formula, space group, case, method, remark, result, measured
Mg2Cd3STe4, Cm, -2.4% uniaxial strain along [010], LDA, doubtful, harmonic mean of the directional hole effective masses 0.521 m0, -
WMoO4, P-3m1, -, LDA (VWN), -, harmonic mean of the directional hole effective masses 0.510 m0, -
defect chalcopyrite cadmium gallium telluride, -, -, HSE06@PBE, -, calculated energy band gap 1.66 eV, -
wurtzite SiGe, -, -, GFN1-xTB (tight binding), -, average volume per atom 23.2 Å3/atom, -
SnPb₅Si₂, P3m1, -, PET-OMat-S (machine-learned potential), without LO-TO splitting, maximum zone-center phonon frequency (no LO-TO splitting) 405 1/cm, -
CsSrCl₃ (cesium strontium chloride), Cm, -0.75% uniaxial strain along [100], PBEsol, -, unit-cell parameter a 7.898 Å; unit-cell parameter b 7.981 Å; unit-cell parameter c 5.640 Å; crystal density 3.054 g/cm³; mean NN distance 2.980 Å; average Poisson strain 0.280 %, -
ZrPtSi₄, Amm2, at 3 GPa, PBEsol, -, unit-cell parameter a 4.115 Å; unit-cell parameter b 3.529 Å; unit-cell parameter c 12.31 Å; crystal density 7.406 g/cm³; mean NN distance 2.603 Å; minimum distance from Zr to its nearest neighbors 2.758 Å, -
fluorite-type platinum dialuminide, -, -, r2SCAN, -, D(E) averaged from about 0.2 eV below to about 0.2 eV above EF 0.376 states/eV per atom; average vF 10.41 10⁵ m/s; Voigt–Reuss–Hill shear modulus 44.61 GPa; aggregate Young's modulus Y (VRH) 121.2 GPa; c11 192.8 GPa; c12 118.3 GPa, -
ZrS₂ (zirconium disulphide), I4₁/amd, -, rSCAN, -, "calculated direct gap Eg,dir 1.195 eV", -
Mg₂Cd₂Zn₃S₇, R3m, -, SevenNet-0+D3(BJ) (machine-learned potential), -, bulk modulus B0 64 GPa, -
PtPb₄, Ccce, -, LDA, -, average volume per atom 26.0 Å3/atom, PtPb4 (P4/nbm): volume = 26.55 Å³/atom (diffraction)
rock-salt SnSb, Fm-3m, -, PBE, -, bulk modulus B0 52 GPa, -
Hf₂WSiO₈, I-4m2, -, r2SCAN, -, "crystal density 8.244 g/cm³; mean NN distance 1.818 Å; unit-cell parameter a 6.637 Å; unit-cell parameter c 6.374 Å; ⟨dNN⟩ (W site, 4-fold coordination) 1.872 Å", -
zinc-blende GaN, F-43m, -, LDA, -, "Voigt-Reuss-Hill Poisson ratio ν_VRH 0.268; empirical-model Hv 16.77 GPa; speed of sound (longitudinal, polycrystalline) 7.473 km s⁻¹; transverse sound velocity vt of the polycrystalline aggregate 4.209 km s⁻¹; θD from elastic constants 625.1 K", "Knoop hardness = 1830 kgf/mm² (zincblende); GaN (P63mc): Poisson's ratio = 0.183 (298 K), longitudinal speed of sound = 7.799 km/s (single crystal, average of measured single-crystal elastic constants), transverse speed of sound = 4.444 km/s (single crystal, average of measured single-crystal elastic constants); GaN (wurtzite, P63mc): Debye temperature = 600 K"
Ge2SSe, R-3m, -, PBEsol, -, "crystal density 5.256 g/cm³; mean NN distance 2.706 Å; unit-cell parameter a 3.856 Å; unit-cell parameter c 18.86 Å; ⟨dNN⟩ (Ge site, 6-fold coordination) 2.726 Å", -
Ge5Si3, P3m1, +1% uniaxial strain along [11-20], PW91, -, "strain energy per atom 0.931 meV/atom; σ (uniaxial, tension positive) 1.321 GPa", -
In2AlP2As, P3m1, -, r2SCAN, -, "crystal density 4.405 g/cm³; mean NN distance 2.477 Å; unit-cell parameter a 4.114 Å; unit-cell parameter c 10.12 Å; ⟨dNN⟩ (Al site, 4-fold coordination) 2.442 Å", -
AlInN₂, R-3m, -, PET-OMat-S (machine-learned potential), -, Voigt–Reuss–Hill shear modulus 118.4 GPa; aggregate Young's modulus Y (VRH) 293.8 GPa; c11 374.4 GPa; c12 126.2 GPa; c13 69.47 GPa; c33 422.2 GPa, -
hcp lanthanum metal, -, +1.2% uniaxial strain along [11-20], BLYP, -, "D(E) averaged from about 0.2 eV below to about 0.2 eV above EF 2.280 states/eV per atom; average vF 2.934 10⁵ m/s; strain energy per atom 0.645 meV/atom; σ (uniaxial, tension positive) 0.388 GPa", -
ScGa₂AlO₆, R3, +0.5% uniaxial strain along [11-20], MACE-MPA-0 (machine-learned potential), -, "strain energy per atom 0.194 meV/atom; σ (uniaxial, tension positive) 1.231 GPa", -
InGaN₂, P3m1, -, SevenNet-l3i5 (machine-learned potential), -, average volume per atom 13.9 Å3/atom, -
HfTi₇N₈, P2/m, -, PET-OMAD-S (machine-learned potential), -, formation energy from the elements -1.95 eV/atom, -
KLaHf₂O₆, I-42m, -, r2SCAN, -, unit-cell parameter a 5.718 Å; unit-cell parameter c 8.339 Å; crystal density 7.686 g/cm³; mean NN distance 2.187 Å, -
LiAu₂, P-3m1, +3.6% biaxial strain in the (0001) plane, SevenNet-l3i5 (machine-learned potential), -, average volume per atom 17.5 Å3/atom, -
Hf₄VCN₄, R3m, -, SevenNet-l3i5 (machine-learned potential), -, Voigt–Reuss–Hill shear modulus 107.6 GPa; aggregate Young's modulus Y (VRH) 282.4 GPa; c11 395.7 GPa; c12 193.6 GPa; c13 179.5 GPa; c33 366.1 GPa, -
Mo₄SeTe₇, P3m1, -, HSE06@PBE, -, calculated energy band gap 0.89 eV, -
C40 CrSi2, P6222, +1% uniaxial strain along [0001], PBEsol, -, unit-cell parameter a 4.357 Å; unit-cell parameter c 6.379 Å; crystal density 5.137 g/cm³; mean NN distance 2.470 Å; minimum distance from Cr to its nearest neighbors 2.471 Å; d_max from Cr to its first coordination shell 2.518 Å, "unstrained CrSi2 (P6222): a = 4.431, c = 6.364 Å (single crystal, XRD), density = 4.94 g/cm³"
ReSeS (rhenium selenide sulfide), -, two-dimensional crystal, r2SCAN, doubtful: it includes the strain energy of another functional's geometry, formation energy from the elements -0.26 eV/atom, -
HfCr, P-6m2, -, PBEsol, -, "crystal density 11.15 g/cm³; mean NN distance 2.775 Å; unit-cell parameter a 3.036 Å; unit-cell parameter c 4.302 Å; ⟨dNN⟩ (Cr site, 12-fold coordination) 2.905 Å", -
Ni₄CdGe, P-6m2, -, PBEsol, -, formation energy from the elements -0.06 eV/atom, -
wurtzite gallium monophosphide, -, -1% biaxial strain in the (0001) plane, TASK, -, average electron effective mass 0.34 m0, "unstrained GaP (zincblende, F-43m): electron mass = 0.35 m_e"
zircon-type scandium(III) phosphate, -, +2% biaxial strain in the (001) plane, MACE-MPA-0 (machine-learned potential), -, average volume per atom 11.2 Å3/atom, unstrained ScPO4 (I41/amd): volume = 10.50 Å³/atom (diffraction)